Simulation summary

* CaF2-type platinum dialuminide: vdW-DF-C09 formation energy per atom -0.85 eV atom⁻¹; vs lab value: formation enthalpy -252 kJ/mol (quoted from the de Boer and Pretorius compilations)
* Au₂ZrCl₆ [P3̄m1]: SCAN formation energy per atom -1.05 eV atom⁻¹
* YBr3 [R-3]: r2SCAN (remark: doubtful: it includes the strain energy of another functional's geometry) formation energy per atom -2.30 eV atom⁻¹; vs lab value: formation enthalpy -845.6 kJ/mol, or -2.191 eV/atom (298 K, solution calorimetry in 4 N HX)
* ordered Rb₀.₅Na₀.₅LiTe [P4mm]: LDA formation energy per atom -1.09 eV atom⁻¹
* VMoSi₂Ge₂ [Cm]: PET-OMat-S (machine-learned potential) formation energy per atom -0.26 eV atom⁻¹
* Fe₃CoB₂ [Fmm2]: r2SCAN formation energy per atom -0.24 eV atom⁻¹
* ScCuSe₂ [C2/m]: PBEsol formation energy per atom -1.13 eV atom⁻¹
* LaScNiCu [Amm2]: r2SCAN formation energy per atom -0.24 eV atom⁻¹
* YMoC2 [P63/mmc]: r²SCAN+SOC formation energy per atom -0.32 eV atom⁻¹
* AuPd₂In [I4/mmm]: r2SCAN formation energy per atom -0.47 eV atom⁻¹
* Al4P3As [Amm2]: optPBE-vdW formation energy per atom -0.68 eV atom⁻¹
* CoSi2 [P4/mmm]: r2SCAN formation energy per atom -0.25 eV atom⁻¹; vs lab value: CoSi2 (Fm-3m): formation enthalpy -98.7 kJ/mol (powder, 298 K, Knudsen effusion mass spectrometry)
* MgSc₂C [R3̄m]: r2SCAN formation energy per atom -0.49 eV atom⁻¹
* ordered ZrGe₀.₅Si₀.₅O₄ [I4̄]: r²SCAN+rVV10 formation energy per atom -3.15 eV atom⁻¹
* stannite-type Cu₂ZnSiTe₄: HSE06 formation energy per atom -0.31 eV atom⁻¹
* ordered CuIn₀.₅Al₀.₅S₂ [I4̄2m]: HSE06 formation energy per atom -0.81 eV atom⁻¹